According to r2SCAN, W₂VB₄ [Immm] has an E_f of -0.53 eV per atom.

According to r2SCAN, a Ta₆C₃N(112̄6) slab [R3] has a specific surface energy of 2.90 J m-2.

At the r2SCAN level, NdCu2Ge2 [I4/mmm] shows a product λ⟨ω²⟩ of EPC constant and mean square phonon frequency of 79.7 meV² and a r2SCAN logarithmically averaged phonon energy ħω_log of 13.5 meV.

According to r2SCAN, ZnMg₂S₃ [Cc] has an optical dielectric constant calculated with r2SCAN of 4.25.

At the DD-r2SCANH with spin-orbit coupling level, LiYS2 [R-3m] shows a lowest direct band-to-band transition energy minus band gap in DD-r2SCANH of 1.12 eV.

At the the Boltzmann equation for a metal (on r2SCAN's electron-phonon coupling, with PBEsol's spin-orbit correction) level, Sn₂Cu₄Sr [I4/mcm] shows a r2SCAN electron mean free path at 300 K, including any spin-orbit correction of 12.1 nm, a resistivity due to phonon scattering at 300 K, calculated with the r2SCAN functional and any correction for spin-orbit interaction of 15.68 micro-ohm cm, an electrical resistivity of a square nanowire 8 nm wide at 300 K (r2SCAN, with any SOC correction) of 22.1 micro-ohm cm, a Drude relaxation time at 300 K (r2SCAN, with any spin-orbit correction) of 13.8 fs, a ratio of the largest to the smallest principal resistivity of 1.29 and a phonon-limited electrical resistivity at 300 K in the lowest-resistivity direction of 13.32 micro-ohm cm.

At the r2SCAN+rVV10 level, MgCdBr4 [R-3m] shows a conduction-band density of states effective mass of 0.37 mₑ, a hole density-of-states effective mass of 6.78 mₑ, a smallest vertical gap to the next band up among states near the conduction band edge of 1.55 eV, a minimum directional electron effective mass of 0.33 mₑ, a heaviest principal electron mass of 0.49 mₑ and an energy separation between the CBM and the opposite-spin conduction band edge of 0.00 eV.

According to HSE06, AlHg₂CuTe₄ [I4̄] (temperature: 300) has a lattice contribution to the thermal conductivity at 300 K, maximum over all directions (Boltzmann transport, HSE06) of 1.57 W/m-K, an orientation-averaged phonon thermal conductivity at 300 K excluding phonon-isotope scattering (BTE with the HSE06 hybrid functional) of 1.52 W/m-K, a Γ_4ph/Γ_total of heat-carrying modes (300 K, BTE, HSE06) of 23.5 %, a MFP below which phonons contribute 50% of κ_lat at 300 K (HSE06, BTE) of 116.1 nm, a BTE-calculated a-axis lattice thermal conductivity κ_L at T = 300 K at the HSE06 level of 1.49 W/m-K and a κ_L along b at 300 K (BTE, HSE06) of 1.49 W/m-K.

According to PBEsol, an Ag₁₅Sr₂Na₂(112̄3) slab [R3̄m] has a specific surface energy of 0.85 J m-2.

At the HSE06 level, SnCdAg₂SeS₃ [Cm] shows a computed direct band gap of 1.13 eV.

At the r2SCAN level, Ti9GeO20 [C2/m] shows a magnetization M of 0.00 μB per atom.

According to r2SCAN+rVV10, SnPd₃Sr₃ [Cmcm] has a density of 6.42 g/cm3, a formation energy with respect to competing phases of 47 meV atom⁻¹, a cohesive energy of the solid of 3.91 eV per atom and a density of states at the Fermi level of 0.51 per eV per atom.

According to r2SCAN+rVV10, CaIn4 [C2/m] has a magnetization M of 0.00 μB per atom.

According to r2SCAN, the (105) surface of ThCo2Ge2 [I4/mmm] has a work function Φ of 3.78 eV.

According to r2SCAN+rVV10, a Tb₃Sb₂Te(1 0 1̄) slab [C2/c] has a work function Φ of 3.45 eV.

As measured, Sb2Te3 (R-3m) has a thermal conductivity of 2.4 W/(m K) (300 K, less the electrons' part). According to Boltzmann equation in r2SCAN+rVV10, rhombohedral Sb2Te3 [R-3m] has a relative coherence contribution to the lattice thermal conductivity at 300 K (BTE, r2SCAN) of 9.69 %, a lattice thermal conductivity anisotropy κ_max/κ_min at 300 K (dispersion-corrected r2SCAN) of 2.85, a lowest principal lattice thermal conductivity at 300 K from the phonon Boltzmann equation with r2SCAN force constants of 0.72 W/m-K, a mean phonon Γ/ω (r2SCAN+vdW, 300 K) of 3.2 % and an orientation-averaged phonon thermal conductivity at 300 K from r²SCAN Boltzmann transport calculations of 1.61 W/m-K.